Computed values

compound, space group, system, theory, result, measured
Nb6RhGe (niobium rhodium germanide), "Pm-3, no. 200", -, PBE, calculated density 8.84 g/cc; energy above the convex hull of competing phases 37 meV per atom; energy of cohesion 6.69 eV per atom; electronic density of states at the Fermi level N(EF) 1.45 per eV per atom, -
Ba2PdWO6 (barium palladium tungsten oxide), "Fm-3m, no. 225", -, HSE06, calculated minimum direct energy gap 3.34 eV, -
Na2PdSe2 (sodium palladium selenide), "Immm, no. 71", -, r2SCAN, net spin moment 0.00 μB/atom, -
CuMnFeTe3 (copper manganese iron telluride), "Cc, no. 9", -, r2SCAN, maximum altermagnetic spin splitting 0.31 eV; average altermagnetic (AM) splitting of opposite-spin bands 0.053 eV; energy by which the lowest altermagnetic ordering is favored over its best non-AM competitor 3.6 meV per magnetic atom, -
RbTlFe2O4 (rubidium thallium iron oxide), "R-3, no. 148", -, r2SCAN+U, calculated minimum direct energy gap 3.36 eV, -
Cl2·2H2O, "Cm, no. 8", -, r2SCAN+D4, calculated density 1.48 g/cc; energy above the convex hull of competing phases 23 meV per atom, -
Zn(OH)2, P21, -, HSE06, calculated Eg 4.33 eV, -
Ba3Re2O9 (barium rhenium oxide), "R-3m, no. 166", -, r2SCAN, mean atomic volume 14.0 Å^3/atom, -
KAlTe2, P21/c, -, r2SCAN+rVV10, calculated density 3.98 g/cc; energy of cohesion 3.35 eV per atom, -
Ba2ZrSnO6 (barium zirconium tin oxide), "Fm-3m, no. 225", -, DD-RSH-CAM with spin-orbit coupling, calculated Eg 7.55 eV, "BaZr0.5Sn0.5O3 (alloy, Pm-3m): band gap 4.2 eV (UV-vis diffuse reflectance at room temperature)"
FeVO3 (iron vanadium oxide), "R-3, no. 148", transition: Curie, r2SCAN+U fit to orders, paramagnetic Curie temperature θp by total-energy mapping of magnetic orders -580 K; magnon bandwidth from energy mapping 207 meV; spin stiffness D (fit to magnetic orderings) 340 meV Å², -
Cs3CoFeO5 (cesium cobalt iron oxide), "P21/m, no. 11", -, r2SCAN+U, net spin moment 0.00 μB/atom, -
LiScTiO4 (lithium scandium titanium oxide), "Pmc21, no. 26", -, r2SCAN, formation energy -3.29 eV per atom, -
α-GeSe, Pnma, -, HSE06 with spin-orbit coupling, offset of the smallest direct gap above the band gap from the HSE06 hybrid functional with spin-orbit interaction 0.00 eV, -
YAg3Cl6, R-3, -, HSE06, calculated Eg 4.46 eV, -
Sr2LaF7, P3m1, -, HSE06, mean atomic volume 15.0 Å^3/atom, -